First-principles data

* La3Cu [Pnma], (100) surface, 7.0 Å film: WC computed Eg 0.00 eV
* SrZnO2 [R-3m, #166]: SG4 computed Eg 2.31 eV [experimental value: SrZnO2 (Pnma): band gap 3.95 eV (nanostructure, optical absorption edge)]
* NbWS2Se2 [C2/m, #12], two-dimensional structure, 1L: mTASK computed Eg 0.00 eV
* CeBr3(10-10) surface [P63/m, #176], 13.8 Å thin film: HISS (remark: doubtful: the cells may be in different spin or electronic states, so their differences needn't come from the stated change) computed Eg 4.84 eV [experimental value: CeBr3 (P63/m): optical gap 3.6 eV (film, lowest absorption peak)]